Computed values

At the PBE0+SOC level, barium calcium titanium oxide (BaCaTi$_2$O$_6$) (Pmm2) (-2.4% equibiaxial strain in (100)) shows a calculated band-gap energy of 4.3 eV.

According to HSE, sodium lithium gold bromide (NaLi$_3$Au$_4$Br$_8$) (R$\bar{3}$m) has a calculated band-gap energy of 4.0 eV.

According to HSEsol+SOC, SrAu$_2$Ga$_2$ intermetallic (P4/nmm) (under 4 GPa pressure) has a calculated band-gap energy of 0.0 eV.

At the HSE level, RuPd$_5$ intermetallic (C2/m) shows a calculated band-gap energy of 0.0 eV.

According to N12, CuHg2InS4 (Cm) (-2.4% biaxial strain in the (100) plane) has a calculated band-gap energy of 0.0 eV.

At the HSE12s level, 1T-PdSe$_2$ (uniaxial strain ε = -1.2% along [0001]) shows a calculated band-gap energy of 0.0 eV. In the lab, unstrained PdSe2 (layered pentagonal, Pbca) shows a band gap of 0.5 eV (optical transmission and reflection).

At the WC level, Pd$_7$In intermetallic (I4/mmm) (uniaxial ε_[001] = -4.5%, ε$_⊥$ = 0) shows a calculated band-gap energy of 0.0 eV.

According to CAM-B3LYP, KNaSrCaI$_6$ (R3) has a calculated band-gap energy of 7.6 eV.

At the GGA-PBEsol level, strontium vanadium niobium oxide (Sr$_2$VNbO$_6$) (C2/m) (ferromagnetic order) shows a calculated band-gap energy of 0.0 eV.

At the WC level, Nb2Co3Cu (R-3m) (-1% biaxial strain in the (10-10) plane) shows a calculated band-gap energy of 0.0 eV.

According to GGA-PBEsol, Ni$_2$CuPb intermetallic (Pmmn) has a calculated band-gap energy of 0.0 eV.

According to HSE, MnIrZn$_4$ intermetallic (C2/m) (uniaxial ε_[100] = +1.5%, ε$_⊥$ = 0) has a calculated band-gap energy of 0.0 eV.

At the HSE12s level, V$_{11}$Mo intermetallic (Immm) (remark: doubtful: it relaxed to a cell whose proportions differ from the given one's by over 8%) shows a calculated band-gap energy of 0.0 eV.

At the GW (G0W0@HSE06) level, SrGaSiH (P3m1) (biaxially strained by +2.4% in the (10$\bar{1}$0) plane, cell otherwise fixed) shows a calculated band-gap energy of 1.1 eV.

According to r²SCAN, calcium lead telluride (CaPb$_4$Te$_5$) (I4/m) has a calculated band-gap energy of 1.5 eV.

According to HSE, cesium bismuth sulfide (CsBiS$_2$) (R3m) (keeping the CsBiSe$_2$ lattice) has a calculated band-gap energy of 1.6 eV. Experimentally, unstrained CsBiS2 (β, CsSbS2 type, P21/c) has a band gap of 1.43 eV.

At the r²SCAN+D3(BJ) level, niobium telluride (Nb$_5$Te$_2$) (I4/mmm) (-1% equibiaxial strain in (001)) shows a calculated band-gap energy of 0.0 eV.

At the HSE level, thallium gold sulfide (TlAuS$_2$) (Cmcm) (keeping the KAuS$_2$ lattice) shows a calculated band-gap energy of 1.5 eV.

According to HISS, C$_{14}$H$_{18}$Ag$_2$Cl$_4$N$_2$ (C2/m) (+3% equibiaxial strain in (001)) has a calculated band-gap energy of 1.9 eV.

At the PBEsol+DMFT level, iron silicide (Fe$_3$Si$_2$) (R$\bar{3}$m) (biaxially strained by -2.25% in the (0001) plane, cell otherwise fixed) shows a calculated band-gap energy of 0.0 eV.

At the r²SCAN level, Pd₃SSe₄Te (P3m1, No. 156) (biaxially strained by +1.5% in the (0001) plane, cell otherwise fixed) shows a calculated band-gap energy of 0.0 eV.

At the HSE level, RuPd2Si4 (R-3m) shows a calculated band-gap energy of 0.0 eV.

According to HSE, scandium silver chromium oxide (ScAgCr$_2$O$_8$) (I$\bar{4}$m2) (under 8 GPa pressure) has a calculated band-gap energy of 1.6 eV.

According to r²SCAN, Pd$_5$PtSn$_8$ intermetallic (P2/m) (under +3.6% shear between [001] and [010]) has a calculated band-gap energy of 0.0 eV.

According to HSE, rubidium chromium telluride (Rb$_3$CrTe$_4$) (I$\bar{4}$3m) (-0.5% equibiaxial strain in (001)) has a calculated band-gap energy of 0.0 eV.

At the HSE level, PtCoO$_2$ delafossite (uniaxial ε_[1$\bar{1}$00] = -3%, ε$_⊥$ = 0) shows a calculated band-gap energy of 0.0 eV. As measured, unstrained PtCoO2 (delafossite 3R, R-3m) has a band gap of 0 eV (metallic, no gap).

At the SOGGA level, Pb$_7$SnS$_6$Se$_2$ (C2/m) (remark: doubtful: the gap is so narrow that the bands may be crossed or inverted) shows a calculated band-gap energy of 0.1 eV.

At the HSEsol level, TiGa$_7$ intermetallic (Fm$\bar{3}$m) (+0.5% equibiaxial strain in (001)) shows a calculated band-gap energy of 0.0 eV.

According to WC, Pd$_9$NiAg$_2$ intermetallic (P4/mmm) has a calculated band-gap energy of 0.0 eV.

According to HSE, Au8Ag3 (C2/m) (-3% biaxial strain in the (001) plane) has a calculated band-gap energy of 0.0 eV.

According to GGA-PBEsol, Na (Im$\bar{3}$m) has a calculated band-gap energy of 0.0 eV. When it is measured, the band gap is 0 eV (bcc, a metal, no gap).

At the GGA-PBEsol level, potassium indium selenide (KInSe$_2$) (I$\bar{4}$2d) shows a calculated band-gap energy of 1.3 eV. Measurements on KInSe2 (C2/c) find an optical gap of 2.71 eV (at an unstated temperature, from a Tauc plot of absorption, on a film).